Simulation summary

Formula; Symmetry; System; Theory; Remark; Result; observed
(110) TaTiGaO6 surface; P42nm; -; DFT (r2SCAN); -; surface energy 0.8 J/m2; -
Mg2HfZr2; I4/mmm; -; the bands' velocities (r2SCAN, with PBEsol's spin-orbit correction); -; plasma energy in r2SCAN, with any correction for spin-orbit coupling 3.74 eV; -
(100) MoKOCl5 surface; C2/m; -; r2SCAN+rVV10; -; surface energy 0.1 J/m2; -
Ba4CaTiNb2O12; P63mc; -; r2SCAN with the gap of HSE06, with independent particles; -; "film's extinction coefficient k at 193 nm 0.90; film's refractive index n at 193 nm 2.44"; -
WTmB4; Pbam; -; hybrid DFT (HSE06); -; volume 10 Å³/atom; -
AuBSe2; Pna21; -; HSE06, of the electrons alone, at long wavelengths; -; "birefringence 0.332; refractive index 2.915"; -
dioxygen difluoride; C2; -; HSEsol; -; calculated band gap 6.7 eV; -
PbSnS2; P21/c; temperature: 300; r2SCAN+rVV10; -; "lattice thermal conductivity in its best direction at 300 K by the Boltzmann equation in r2SCAN 1.62 W/(m K); mean lattice thermal conductivity with one isotope of each element at 300 K by the Boltzmann equation in r2SCAN 1.33 W/(m K); share of the heat-carrying phonons' scattering that is by four-phonon collisions at 300 K by the Boltzmann equation in r2SCAN 8.8 %; free path beyond which half of the heat is carried at 300 K by the Boltzmann equation in r2SCAN 20.9 nm; lattice thermal conductivity along a at 300 K by the Boltzmann equation in r2SCAN 1.62 W/(m K); lattice thermal conductivity along b at 300 K by the Boltzmann equation in r2SCAN 1.45 W/(m K)"; PbSnS2 (alloy, Pnma): thermal conductivity = 1.16 W/(m K) (in the basal plane, 295 K)
(301) Zn3CdSb2Te3 surface; P2221; -; r2SCAN+rVV10; may be polar; surface energy 0.5 J/m2; -
nitric acid monohydrate; Pna21; -; r2SCAN+rVV10; -; volume 9 Å³/atom; volume = 9.20 Å³/atom (diffraction)
Bi2Al9CaSb7Te; R3m; -; DFT (r2SCAN); -; lattice thermal conductivity in its best direction at 300 K by the Boltzmann equation in r2SCAN 16.43 W/(m K); -
(100) GeB2Te surface; I-42d; -; DFT (r2SCAN); -; surface energy 0.6 J/m2; -
Ti2KF6; Fm-3m; -; DFT (r2SCAN); -; "density 3.10 g/cm³; energy above competing phases 44 meV/atom; states at Fermi level 0.88 per eV per atom"; -
ferroelectric orthorhombic hafnium oxide; -; -; DFT (r2SCAN); -; net magnetic moment 0.0 μB/atom; -
AuLaTe; Pnma; -; DFT-PBEsol; -; net magnetic moment 0.0 μB/atom; -
Dy2LuPbB; P4/mmm; -; DFT (r2SCAN); 4f moments left out; net magnetic moment 0.0 μB/atom; -